DFT results

Q: What does r2SCAN+rVV10 give for a two-dimensional (2D) nanosheet of Ge₂SSe (#11) (2-layer)?
A: The electron affinity is 3.53 eV.

Q: What does DFT (r2SCAN) give for substitutional lead on the indium site in InGaAl₂O₆ (#8) (substitution level 1/4)?
A: The net spin moment of the cell is 0.998 μB and the largest spin moment on one atom is 0.273 μB.

As measured, ZrTiO4 (orthorhombic, Pbcn) has a density of 5.06 g/cm³.
Q: What does DFT (PBE) give for ZrTiO₄ (#13)?
A: The lattice constant a is 5.520 Å, the lattice constant b is 5.536 Å, the lattice constant c is 5.834 Å, the density is 4.277 g/cm³, the mean distance to the nearest neighbour is 1.964 Å and the β of the conventional cell is 117.8 °.

Q: What does SevenNet-l3i5 (machine-learned potential) give for La substituting for Y in B2 MgY (Pm-3m) (1 in 16)?
A: The substitution energy is 0.04 eV.

Task: estimate the rev-vdW-DF2 result for a two-dimensional (2D) nanosheet of B₂CTe (#156) (layer count 1).
Answer: energy of formation 0.85 eV per atom

Q: What does vdW-DF-cx give for the (010) surface of TiSi (Cmmm) (12.7 Å film)?
A: The density of states within about 0.2 eV of the Fermi level is 0.682 states/eV per atom.

Task: estimate the DFT (PBEsol) result for the (112̄0) surface of CuZnSe₂ (#160) (slab thickness = 3.9 Å).
Answer: work function 5.76 eV

Task: estimate the PBE+D3(BJ) result for a two-dimensional (2D) nanosheet of YSbI₆ (#146) (2-layer).
Answer: ionization potential 6.17 eV

Q: What does MACE-MPA-0 (machine-learned potential) give for a neutral silicon monovacancy in willemite-II Si₃N₄ (#220) (28-atom supercell, Si-rich conditions)?
A: The defect formation energy is 10.91 eV.

In the lab, Tl3SbS3 (R3m) shows a = 9.519, c = 7.364 Å (diffraction).
Task: estimate the DFT (r2SCAN) result for Tl₃SbS₃ (#160).
Answer: lattice constant a 9.683 Å and lattice constant c 7.507 Å

Q: What does DFT (PBE) give for the (100) surface of SrHfRu₂Ge₂ (#31) (slab thickness = 8.8 Å)?
A: The density of states within about 0.2 eV of the Fermi level is 0.630 states/eV per atom.

Task: estimate the DFT (PBE) result for Co3Fe2NiP4 (Pmm2) (remark: doubtful: the cell and its end members may not have kept one structure).
Answer: energy of mixing from Co3Ni3P4 and Co3Fe3P4 in the Pmm2 structure -16.15 meV/atom

Q: What does DFT (PBEsol) give for the (112̄0) surface of CoNiAl (#156) (slab thickness = 6.5 Å)?
A: The computed band gap is 0.00 eV.

Task: estimate the DFT (PBE) result for the (112̄0) surface of LaYO₃ (#156) (slab thickness = 9.5 Å).
Answer: computed smallest direct gap 3.006 eV

Task: estimate the DFT (r2SCAN) result for a two-dimensional (2D) nanosheet of Sb₄Te₃S₃.
Answer: ionization potential 5.08 eV

Q: What does DFT (PBE) give for substitutional zirconium on the niobium site (site 2 of 3) in NbSiC₂ (#156) (substitution level 1/9)?
A: The density of states within about 0.4 eV of the Fermi level is 0.351 states/eV per atom.